[HSE] rhombohedral AlPd6Ba2Sb (space group R-3m, No. 166), (11-20)-oriented surface, film 10.3 angstroms in thickness (remark: doubtful: it includes the strain energy of another functional's geometry): surface energy = 0.8 J/m2
[r²SCAN+SOC] orthorhombic Hg2Ba (space group Imma, No. 74), Au on the Hg site, sublattice concentration 1/16 (remark: doubtful: it includes the strain energy of another functional's geometry): substitution energy = -0.2 eV
[HSE] orthorhombic ordered SnS0.5Te0.5 (space group Pmc21, No. 26), (010)-oriented surface, film 13.8 angstroms in thickness (remark: doubtful: the cells may differ in a second way, such as a distortion that only some of them made, so their differences needn't come from the stated change): surface energy = 0.2 J/m2
[HSE] Ru, (10-11)-oriented surface, film 8.2 angstroms in thickness: calculated band gap = 0.0 eV; vs experiment: bulk Ru (P63/mmc): band gap 0 eV (a metal, no gap)
[r²SCAN] monoclinic AuAg5Pd8 (space group C2/m, No. 12): volume = 16 Å³/atom
[r²SCAN] tetragonal ScY4Se4 (space group I4/m, No. 87), (110)-oriented surface, film 12.3 angstroms in thickness: work function = 3.0 eV
[LDA] tetragonal ordered In0.5Ga0.375Al0.125Se (space group P-42m, No. 111), neutral Al on the In site, 32 atoms per supercell: density of states within about 0.4 eV of the Fermi level = 0.148 states/eV per atom
[HSE12s] Nb2B3 (space group Cmcm), (001) surface, 9.3 Å film: calculated band gap = 0.0 eV